{"compound": "Ba2Pb6Se5S3", "space_group": "I4/mmm, #139", "method": "DFT-PBEsol", "orientationally averaged effective hole mass (harmonic average) [mₑ]": 0.134}
{"compound": "CaLa2Bi9", "space_group": "P4/mmm, #123", "system": "neutral B in an interstitial position (B(i)), 24-atom cell, from the pure elements", "method": "DFT-PBEsol", "defect formation energy [eV]": 2.44}
{"compound": "orthorhombic barium titanium oxide", "system": "Na dopant on a Ti site (Na(Ti)), 1 in 8", "method": "r2SCAN+rVV10", "total magnetization of the cell [μ_B]": 3, "maximum local spin moment [μ_B]": 0.273}
{"compound": "SrLaPd2As2", "space_group": "P-3m1, #164", "system": "K dopant on a Sr site (K(Sr)), 1 in 4", "method": "SevenNet-l3i5 (machine-learned potential)", "substitutional energy [eV]": 1.80}
{"compound": "RbLiBr2", "space_group": "Immm, #71", "method": "DFT-PBEsol", "lowest optical phonon frequency at Γ (imaginary shown as negative) [cm^-1]": 21.56}
{"compound": "InP (indium monophosphide)", "system": "Re dopant on an In site (Re(In)), 1 in 16", "method": "DFT (LDA)", "substitutional energy [eV]": 2.23}
{"compound": "Ba2NiO4", "space_group": "I4/mmm, #139", "method": "DFT-HSE06", "remark": "doubtful: the average over energy may be far from the value at the Fermi level itself, and can even change the other way", "density of states N(E) averaged over approximately E_F ± 0.2 eV [states/eV per atom]": 0.257}
{"compound": "CsSbCl6 (caesium hexachloroantimonate)", "space_group": "R-3, #148", "system": "neutral Cl vacancy (V(Cl)), 32-atom cell", "method": "DFT-r2SCAN", "average nearest-neighbor outward relaxation at the defect site [Å]": 0.139, "greatest distance moved by any host atom [Å]": 0.183}
{"compound": "ZrPt6Cu", "space_group": "P4/mmm, #123", "system": "neutral Cu on the Pt site (Cu(Pt)) (next to 4 Cu and 8 Pt), 32-atom cell", "method": "DFT-HSE06", "density of states N(E) averaged over approximately E_F ± 0.4 eV [states/eV per atom]": 0.570}
{"compound": "famatinite Cu3SbS4", "space_group": "I-42m", "system": "Cr substituting for Sb, 1 in 4", "method": "DFT-PBEsol", "density of states N(E) averaged over approximately E_F ± 0.4 eV [states/eV per atom]": 0.365, "spin polarization near E_F [%]": 15.15, "total magnetization of the cell [μ_B]": 1.029, "maximum local spin moment [μ_B]": 1.401}
{"compound": "BaCa3Pd", "space_group": "I4mm, #107", "system": "neutral Ca vacancy (V(Ca)) (5-fold site), 25-atom cell, from the pure elements", "method": "MACE-MPA-0 (machine-learned potential)", "defect formation energy [eV]": 0.68}
{"compound": "InS (indium(II) sulfide)", "system": "Sn dopant on an In site (Sn(In)) in a sheet, 1 in 18", "method": "optB86b-vdW", "remark": "doubtful", "total magnetization of the cell [μ_B]": 0.500, "maximum local spin moment [μ_B]": 0.080}
{"compound": "Sb3AsS6", "system": "I dopant on a S site (I(S)) (site 4 of 6) in a sheet, 1 in 18", "method": "TASK", "E_vac − E_F [eV]": 4.19}
{"compound": "HfZrPt2", "space_group": "P4mm", "method": "DFT-r2SCAN", "lattice parameter a [Å]": 3.570, "length of lattice vector c [Å]": 6.005, "mass density [g/cm3]": 14.32, "mean nearest-neighbor separation [Å]": 2.730, "average distance from Pt to its 14 nearest neighbors [Å]": 3.120}
{"compound": "CoCu3Al6", "space_group": "P3m1", "system": "(11-20) surface, 4.1 Å film", "method": "DFT-r2SCAN", "density of states N(E) averaged over approximately E_F ± 0.2 eV [states/eV per atom]": 0.516}
{"compound": "La2Pd2Ge", "space_group": "P4/mbm, #127", "system": "(101)-oriented surface, 10.6 Å film", "method": "vdW-DF3-opt1", "E_vac − E_F [eV]": 3.23}
{"compound": "MgHOF", "space_group": "Pnma, #62", "method": "DFT-HSE06", "lattice parameter a [Å]": 10.11, "unit cell dimension b [Å]": 3.087, "length of lattice vector c [Å]": 4.648, "experiment": "a = 10.13, b = 3.072, c = 4.676 Å (diffraction, on the paper's own axes)"}
{"compound": "SnPtO4", "space_group": "C2/m", "system": "sheet, 3 layers", "method": "DFT (LDA)", "computed minimum vertical band gap [eV]": 2.051}
{"compound": "Hg2ZnSTe2", "space_group": "Cm, #8", "system": "neutral S vacancy (V(S)) (next to 1 Hg and 3 Zn), 36-atom cell", "method": "DFT-HSE06", "computed largest energy gap near the Fermi level [eV]": 0.506, "computed gap between the highest occupied and lowest unoccupied levels [eV]": 0.506}
{"compound": "PtPdTe3Se", "space_group": "P3m1, #156", "method": "MS-B86bl", "remark": "doubtful: it includes the strain energy of another functional's geometry", "formation enthalpy [eV atom⁻¹]": -0.38}
{"compound": "Bi2Sb2AsP3", "space_group": "Cm, #8", "method": "DFT-PBEsol", "formation enthalpy [eV atom⁻¹]": 0.05}
{"compound": "Mg2IrSi2", "space_group": "P4/mbm", "method": "DFT-PBEsol", "mean atomic volume [Å³/atom]": 16.0}
{"compound": "La3CoBi", "space_group": "I4/mcm, #140", "system": "(100)-oriented surface, 14.9 Å film", "method": "TASK", "E_vac − E_F [eV]": 1.21}
{"compound": "ScAuAg", "system": "film with its surfaces parallel to the (110) planes, about 7 Å thick, with Pd for the outermost Ag", "method": "AM05", "E_vac − E_F [eV]": 3.50}